First-principles data

[r2SCAN+rVV10] RbOsH2Br8 in P-1: net spin moment = 0.0 Bohr magnetons per atom
[r2SCAN+rVV10] 1T-CrTe2: net spin moment = 0.9 Bohr magnetons per atom; vs experiment: saturation moment per atom 0.7 μB (magnetisation)
[r2SCAN+rVV10] C20H28N8Na2NiO6 in P-1: net spin moment = 0.0 Bohr magnetons per atom
[r2SCAN+rVV10] PaOI2 in R3m: net spin moment = 0.2 Bohr magnetons per atom
[r2SCAN meta-GGA] Co8RuS8 in Fm-3m: net spin moment = 0.0 Bohr magnetons per atom
[r2SCAN meta-GGA] SrCs5 in Cmmm: net spin moment = 0.0 Bohr magnetons per atom
[r2SCAN meta-GGA] U2SbN2 in I4/mmm: net spin moment = 0.6 Bohr magnetons per atom
[r2SCAN+U] VSiO9P2 in P4/ncc: net spin moment = 0.0 Bohr magnetons per atom
[r2SCAN+U+rVV10] Fe2CaCl6 in C2/m: net spin moment = 0.0 Bohr magnetons per atom
[r2SCAN+U] Mn3WO6 in R-3: net spin moment = 0.5 Bohr magnetons per atom
[r2SCAN meta-GGA] Al8Mn4Yb in I4/mmm: net spin moment = 0.0 Bohr magnetons per atom
[r2SCAN meta-GGA] AlB2-type YbB2: net spin moment = 0.0 Bohr magnetons per atom